Simulation summary

formula & symmetry & functional & volume [Å³ per atom] & experimental value \\
\hline
orthorhombic Ag$_{3}$TeSe$_{2}$ & Imm2, no. 44 & DFT (PBEsol) & 24.4 & - \\
KAgTa2N4 & P-3m1 & hybrid DFT (HSE06) & 13.5 & - \\
tetragonal Mo$_{2}$VLa$_{2}$TlO$_{12}$ & P4/nbm, no. 125 & DFT (r2SCAN) & 14.8 & - \\
monoclinic BiCs$_{2}$Sb & P2$_{1}$/c, no. 14 & r2SCAN+rVV10 & 47.6 & - \\
layered antiperovskite Na$_{4}$OI$_{2}$ & - & r2SCAN+rVV10 & 23.9 & volume = 24.67 Å³/atom (diffraction) \\
rhombohedral iron(IV) fluoride & R$\bar{3}$c, no. 167 & r2SCAN+U & 12.5 & - \\
Zr7MnCo12ZnInSn6 & R3m & DFT (r2SCAN) & 16.5 & - \\
rhombohedral YKTe$_{2}$ & R$\bar{3}$m, no. 166 & r2SCAN+rVV10 & 35.0 & - \\
Rb2SnCl2F2 & Pnma & r2SCAN+rVV10 & 26.5 & - \\
cubic Ga$_{2}$NiCo & Fm$\bar{3}$m, no. 225 & r2SCAN+rVV10 & 11.8 & - \\
tetragonal B$_{4}$AsP$_{3}$ & I$\bar{4}$2m, no. 121 & hybrid DFT (HSE06) & 12.0 & - \\
cubic SnTa$_{6}$Ge & Pm$\bar{3}$, no. 200 & DFT (r2SCAN) & 17.8 & - \\
Co2NiSi6 & P-3m1 & DFT (r2SCAN) & 12.6 & - \\
hexagonal GaCaC$_{3}$ & P6/mmm, no. 191 & DFT (r2SCAN) & 13.9 & - \\
3R delafossite CuYO$_{2}$ & - & r2SCAN+U & 15.3 & - \\
triclinic Au$_{3}$AgO$_{6}$ & P1, no. 1 & DFT (r2SCAN) & 13.1 & - \\
cubic Re$_{2}$MoTi & Fm$\bar{3}$m, no. 225 & DFT (PBEsol) & 14.8 & - \\
CsHo2Te3 & P63/mmc & DFT (r2SCAN) & 35.1 & - \\
hexagonal TiRaS$_{3}$ & P6$_{3}$/mmc, no. 194 & r2SCAN+rVV10 & 23.7 & - \\
Hg2TaNbH2S4 & P-6m2 & r2SCAN+rVV10 & 17.8 & - \\
Na2MgIn3Te6 & R-3m & r2SCAN+rVV10 & 29.3 & - \\
Sc8N7 & Fm-3m & DFT (PBEsol) & 11.9 & - \\
tetragonal Ru$_{4}$BaB$_{4}$ & P4$_{2}$/n, no. 86 & DFT (r2SCAN) & 13.1 & - \\
rhombohedral Cd$_{4}$CeSr$_{4}$LiP$_{7}$ & R3m, no. 160 & DFT (r2SCAN) & 24.4 & - \\